Crystal; Space group; Case; Theory; Result; observed
In2SnSi3O11; P1; -; DD-r2SCANH; calculated smallest direct gap 5.859 eV; -
MgCu2GeSe4; I-42m; uniaxially strained by +3% along [001]; DFT-r2SCAN; calculated smallest direct gap 0.375 eV; -
CaTeF6; C2/m; -; DFT-HSE06; "calculated smallest direct gap 5.756 eV; shear modulus (Hill average) 17.92 GPa; Young's modulus (Hill average) 41.89 GPa; Poisson's ratio (Hill average) 0.169; longitudinal speed of sound in a polycrystal 3.947 km/s; transverse speed of sound in a polycrystal 2.491 km/s"; -
MgAs2O6; C2/m; keeping the MgV2O6 lattice; HSE12s+SOC; calculated smallest direct gap 4.736 eV; -
ordered K0.5Rb0.5AgO2; Amm2; at 7.5 GPa; r2SCAN0; calculated smallest direct gap 3.760 eV; -
ordered Ga0.4Al0.6N; I4/mmm; at 6 GPa; LAK; calculated smallest direct gap 4.030 eV; Ga0.4Al0.6N (alloy, P63mc): band gap 5.0 eV (film, 10 K, band-edge photoluminescence peak)
TlBiF4; P4/mmm; -; DD-PBE0; calculated smallest direct gap 6.205 eV; -
In2Ga3BP6; Pmm2; -; DD-PBE0+SOC; calculated smallest direct gap 0.936 eV; -
BaMgO2; P4/nmm; at 4 GPa; DFT-PBEsol; calculated smallest direct gap 2.855 eV; -
Ca5B3O9F; Cm; uniaxially strained by +1.5% along [010]; DFT-PBEsol; calculated smallest direct gap 4.272 eV; -
Li2HgSnSeTe3; Cm; +2.4% uniaxial strain along [010]; GW (G0W0 from r2SCAN); calculated smallest direct gap 1.378 eV; -
kesterite Cu2ZnSnS4; -; -; DFT-HSE06; calculated smallest direct gap 1.431 eV; -